* BaCr2RuO6 (P-1): r²SCAN+U volume 11.6 Å³/atom
* Zr7O8N4 (P1): DFT-HSE06 volume 12.1 Å³/atom
* SrMn2PtTe6 (C2/m): DFT-r2SCAN volume 28.5 Å³/atom
* HfF4 (Fmmm), no spin: DFT-r2SCAN volume 13.0 Å³/atom [measured: HfF4 (C2/c): volume = 11.89 Å³/atom (diffraction)]
* ordered Sc0.75Ga0.25N (R3m): DFT-r2SCAN volume 11.6 Å³/atom
* Fe2AlSbS5 (P21): r²SCAN+rVV10 volume 15.7 Å³/atom
* Zn3GaN3 (Cmc21): DFT-r2SCAN volume 11.5 Å³/atom
* V3CrB6 (Amm2): DFT-r2SCAN volume 8.1 Å³/atom
* Mn3Te2Cl4 (Pnnm): r²SCAN+rVV10 volume 24.2 Å³/atom
* Re2RuZn2P3 (Pm): r²SCAN+rVV10 volume 14.4 Å³/atom
* BaAg3P (P3m1): DFT-r2SCAN volume 23.3 Å³/atom
* ordered BeTe0.5Se0.5 (I-42d): DFT-r2SCAN volume 19.8 Å³/atom